Simulation summary

delta′-Ti<sub>2</sub>N was studied in r²SCAN, where its enthalpy of formation equals -1.44 eV per atom. As measured, Ti2N (P42/mnm) has a formation enthalpy of -397.4 kJ/mol (handbook value quoted as experimental).

tetragonal PtO was studied in r²SCAN, where its enthalpy of formation equals -0.40 eV per atom. In experiments on it, the formation enthalpy is -71.6 kJ/mol, or -0.371 eV/atom (298 K).

Ti<sub>3</sub>CSb (#74) was studied in r²SCAN, where its enthalpy of formation equals -0.70 eV per atom.

VMnFe<sub>4</sub>Si<sub>2</sub> (#166) was studied in r²SCAN, where its enthalpy of formation equals -0.28 eV per atom.

Within r²SCAN, Rb<sub>2</sub>CaWO<sub>2</sub>(PO<sub>4</sub>)<sub>2</sub> (#5) is found to have an enthalpy of formation of -2.63 eV per atom.

Within r2SCAN+rVV10, Ga<sub>7</sub>AlO<sub>12</sub> (#2) is found to have an enthalpy of formation of -2.30 eV per atom.

Within r²SCAN, Ag4SiSe4 (I-4) is found to have an enthalpy of formation of -0.28 eV per atom.

KNd<sub>2</sub>CuS<sub>4</sub> (#63) was studied in r2SCAN+rVV10, where its enthalpy of formation equals -1.90 eV per atom.

V<sub>7</sub>W (#166) was studied in r²SCAN, where its enthalpy of formation equals -0.02 eV per atom.

Within r2SCAN+rVV10, K<sub>3</sub>OBr (#221) is found to have an enthalpy of formation of -1.52 eV per atom.

Ca<sub>7</sub>AlRu<sub>16</sub>O<sub>48</sub> (#8) was studied in r²SCAN, where its enthalpy of formation equals -1.62 eV per atom.

Within rev-vdW-DF2, CdI2-type RhTe<sub>2</sub> is found to have an enthalpy of formation of -0.38 eV per atom.